First-principles data

| Compound | Space group | Method | Computed band-gap energy [eV] | observed |
|---|---|---|---|---|
| Ta2AlGaNa4O10 | Pmc2_1, No. 26 | HSE06 | 4.0 | - |
| Ga2PtGeS4 | P1, No. 1 | HSE06 | 2.0 | - |
| Be7Pd4Si | P-3m1, No. 164 | r2SCAN | 0.0 | - |
| MgSb2O6 | P4_2/mnm, No. 136 | HSE06 | 3.3 | optical gap 4.05 eV (the middle of three measurements from 3.86 to 4.3 eV, at an unstated temperature) |